Computed values

- AuSb2 (Pa-3), at 8 GPa: PET-OMAD-S (machine-learned potential) incompressibility 123 GPa
- wurtzite BAs (P63mc, no. 186): DFT-PBEsol incompressibility 141 GPa; vs experiment: BAs (zinc blende, F-43m): bulk modulus = 148 GPa